* Li2Ca9Sn3O4 (lithium calcium tin oxide) (Cmmm, #65), (021) facet: r2SCAN+rVV10 work function 2.68 eV
* Ba2Ca2Cu2Ga2O6SeS (Pmma, #51): r²SCAN calculated band gap 0.96 eV
* PaAlC2 (P3m1), neutral Al vacancy: r²SCAN change of the net moment by a vacancy 1 μB
* Li2Mg2W2O9 (lithium magnesium tungsten oxide) (P3c1, #158): r²SCAN bulk modulus 114 GPa
* alpha-AgGaO2 (R-3m, #166): r2SCAN+rVV10 shear modulus 48 GPa, Young's modulus 132 GPa
* Re-Ru-Ir compound ReRu2Ir (Cmcm, #63), compare: mixture: BEEF-vdW formation energy in BEEF-vdW -0.172 eV per atom, spread of the formation energy over BEEF-vdW's ensemble 0.024 eV per atom, spread of the energy above the mixture of its competing phases 4 meV per atom, share of the ensemble in which it lies below the mixture of its competing phases 100 %
* Ta3Re3N (Fd-3m), (110) surface: r²SCAN surface energy 2.88 J/m²
* Hf3(BO3)4 (I-43d): r²SCAN shear modulus 24 GPa, Young's modulus 66 GPa
* Ca4TlN (calcium thallium nitride) (Cmcm, #63), neutral V_N defect: r2SCAN+rVV10 change of the net moment by a vacancy -2.87 μB
* MnTi2O5 (Cmcm): r²SCAN bulk modulus 181 GPa
* CsCa8Ga9Ta2Si6TeO42 (P1): r2SCANh formation energy -2.76 eV per atom
* Na4Al3HSi3O12 (P-43n, #218): r²SCAN formation energy -2.75 eV per atom
* Sr-Th-Bi compound SrThBi2 (R-3m, #166): r2SCAN+rVV10 volume 36.5 Å³ per atom
* Sc-Mg compound ScMg2 (P-3m1, #164): r²SCAN bulk modulus 43 GPa
* CuInTe2 (copper indium telluride) (I-42d, #122): HSE formation energy -0.43 eV per atom; vs lab value: formation enthalpy -107.1 kJ/mol, or -0.2775 eV/atom
* Ce4IrO9 (cerium iridium oxide) (Fmmm, #69): r²SCAN volume 13.3 Å³ per atom
* monoclinic Bi2O3: HSE calculated least direct gap 3.69 eV, density 9.08 g/cm³, energy above competing phases 7 meV/atom; vs lab value: density 9.39 g/cm³ (α); Bi2O3 (β, tetragonal, P-421c): band gap 2.58 eV
* BaLaZr3Os2SnS (I4/mmm, #139): r²SCAN density 7.92 g/cm³, energy above competing phases 18 meV/atom, cohesive energy 6.08 eV/atom, states at Fermi level 0.30 per eV per atom
* 312 MAX phase Ti3SnC2: r²SCAN formation energy -0.89 eV per atom
* TiW4C5 (Amm2), (021) surface: r²SCAN surface energy 3.22 J/m²
* HfVO3 (hafnium vanadium oxide) (R-3, #148): r²SCAN volume 11.7 Å³ per atom
* Mn2TiSi4O12 (P-1, #2): r2SCAN+U+rVV10 formation energy -2.86 eV per atom
* MgAl2GeAs4 (I-42m, #121): r²SCAN density 3.95 g/cm³, energy above competing phases 11 meV/atom, cohesive energy 3.52 eV/atom
* Ba2In2O5 (Pbam): r²SCAN volume 16.4 Å³ per atom; vs lab value: Ba2In2O5 (Ima2): volume 16.97 Å³/atom (diffraction)
* Hf5Re3Hg3 (I4mm): r²SCAN shear modulus 63 GPa, Young's modulus 165 GPa
* PdAl2O4H (P63/mmc, #194): r²SCAN shear modulus 95 GPa, Young's modulus 248 GPa
* CaY14HfON15 (P4/mmm): r2SCAN+rVV10 volume 14.3 Å³ per atom
* Ge2MoN4 (P-6m2): r²SCAN calculated band gap 0.90 eV
* BiPtSe (bismuth platinum selenide) (P213, #198): GGA-PBEsol formation energy -0.36 eV per atom
* Ta2RuPtAlSb (R3m, #160): HSE calculated band gap 1.24 eV
* Sc2Co3Si (scandium cobalt silicide) (P63/mmc, #194), (10-12) facet: RPBE adsorption energy of N by RPBE -1.30 eV
* Ba8Cd8O15(O2) (P1, #1), treated as non-magnetic: r²SCAN volume 16.9 Å³ per atom